First-principles data

We ran DFT-r2SCAN on Al3BC (R3m) and found that its atomic volume is 12.2 Å^3/atom.

When MgV2O4 (I41/amd) is calculated with DFT-r2SCAN, the atomic volume is 10.6 Å^3/atom. In experiments on MgV2O4 (Fd-3m), the volume is 10.66 Å³/atom (diffraction).

When Ta4Pt5Si3 (Pm) is calculated with DFT-PBE, the atomic volume is 15.8 Å^3/atom.

We ran r2SCAN+rVV10 on CaEu2WO6 (R-3, rhombohedral) and found that its atomic volume is 13.5 Å^3/atom.

We ran DFT-r2SCAN on ordered PdIn0.5Ga0.5 (P63/mmc, hexagonal) and found that its atomic volume is 17.1 Å^3/atom.

When LuCu2ScS4 (Pmc21, orthorhombic) is calculated with DFT-r2SCAN, the atomic volume is 18.9 Å^3/atom.

We ran DFT-PBE on CsRbTeO3 (P63, hexagonal) and found that its atomic volume is 26.0 Å^3/atom.

We ran DFT-PBE on Gd3H2O2Cl2 (P-3m1) and found that its atomic volume is 19.1 Å^3/atom.

When WOs3B (P63/mmc, hexagonal) is calculated with DFT-r2SCAN, the atomic volume is 13.0 Å^3/atom.

We ran r2SCAN+D4 on RhOBr (Pmmn, orthorhombic) and found that its atomic volume is 17.8 Å^3/atom.

We ran r2SCAN+rVV10 on Rb2LiVI6 (C2/m, monoclinic) and found that its atomic volume is 37.3 Å^3/atom.

When Cs2Sn2Se5 (C2, monoclinic) is calculated with r2SCAN+rVV10, the atomic volume is 34.5 Å^3/atom.

When CrNbV2O8 (Cm, monoclinic) is calculated with r2SCAN+U, the atomic volume is 10.4 Å^3/atom.

We ran DFT-PBE on YNi3 (R-3m, rhombohedral) and found that its atomic volume is 14.5 Å^3/atom. Measurements on YNi3 (R-3m) find a volume of 14.57 Å³/atom (diffraction).

We ran DFT-r2SCAN on CsLaIrH5 (P4/nmm) and found that its atomic volume is 16.7 Å^3/atom.

We ran DFT-PBE on Ti6SnBi (Pm-3, cubic) (spin-unpolarized) and found that its atomic volume is 18.4 Å^3/atom.